Computed values

Sr4Nd4N2H7F7 in F-43m | r2SCAN | volume per atom 15.4 A^3/atom
triclinic RuSi3 in P-1 | r2SCAN | volume per atom 16.1 A^3/atom
rhombohedral SnGeO3 in R-3 | r2SCAN+rVV10 | volume per atom 14.6 A^3/atom
Ga5RuO4 in P4/mmm | r2SCAN | volume per atom 13.0 A^3/atom
monoclinic AgCuRhTiO4 in P21/c | r2SCAN+U | volume per atom 12.0 A^3/atom
orthorhombic Be4NiO5 in Cmc21 | r2SCAN+U | volume per atom 7.4 A^3/atom
monoclinic Sb2SiS5 in Cc | r2SCAN+rVV10 | volume per atom 27.8 A^3/atom
triclinic BiMoO3 in P-1 | r2SCAN+rVV10 | volume per atom 14.9 A^3/atom
rhombohedral ZrNb2CrFe4 in R3m | r2SCAN | volume per atom 14.4 A^3/atom
monoclinic VFeSn in Cm | r2SCAN | volume per atom 15.5 A^3/atom
tetragonal LaBiOSeS in P4/nmm | r2SCAN | volume per atom 24.2 A^3/atom
rhombohedral YCuO3 in R-3c | r2SCAN+U | volume per atom 10.7 A^3/atom
rutile iron dioxide | r2SCAN+U | volume per atom 10.1 A^3/atom; vs expt.: FeO2 (P1): volume 14.21 Å³/atom (diffraction)
monoclinic CuAlSn2O6 in C2/m | r2SCAN+rVV10 | volume per atom 11.7 A^3/atom
tetragonal Ca2Cu3Mn3Tc8O24 in P-4m2 | r2SCAN+U | volume per atom 10.8 A^3/atom
monoclinic BiGaO2(CO3) in P21/c | r2SCAN+rVV10 | volume per atom 12.6 A^3/atom
triclinic Ge2ON2 in P-1 | r2SCAN | volume per atom 10.2 A^3/atom; vs expt.: Ge2ON2 (Cmc21): volume 13.68 Å³/atom (diffraction)
hexagonal Rb2Ba5MgFe4W2O19 in P63mc | r2SCANh | volume per atom 14.6 A^3/atom
monoclinic Si3O6Br in C2/m | r2SCAN | volume per atom 19.8 A^3/atom
monoclinic Ta4Pt5Ge5 in Cc | r2SCAN | volume per atom 19.3 A^3/atom
monoclinic GaMoTe2 in C2/m | r2SCAN+rVV10 | volume per atom 32.0 A^3/atom
Zn2GaO3(NO3) in P-3 | r2SCAN+rVV10 | volume per atom 12.0 A^3/atom
orthorhombic TlTeF5 in Pnma | r2SCAN+rVV10 | volume per atom 16.7 A^3/atom; vs expt.: volume 17.93 Å³/atom (diffraction)
Mg3Si9B36C in R3m | r2SCAN | volume per atom 9.8 A^3/atom
triclinic magnesium pyroborate in P-1 | r2SCAN | volume per atom 9.4 A^3/atom; vs expt.: volume 9.52 Å³/atom (296 K, diffraction)
NbGe3 in Cmcm | r2SCAN | volume per atom 17.3 A^3/atom
monoclinic Gd2NbO5 in P2/c | r2SCAN | volume per atom 14.5 A^3/atom
tetragonal Ti3Ir8Ga in P4/mmm | r2SCAN | volume per atom 14.3 A^3/atom
tetragonal SrCa2Fe2O5Cl2 in I4/mmm | r2SCAN | volume per atom 14.5 A^3/atom
triclinic Zn2GeO3 in P-1 | r2SCAN | volume per atom 13.7 A^3/atom
monoclinic Gd2MoO5 in P2/m | r2SCAN | volume per atom 13.7 A^3/atom
orthorhombic ScGaTiO5 in Pnma, spin-unpolarized | r2SCAN+U | volume per atom 11.8 A^3/atom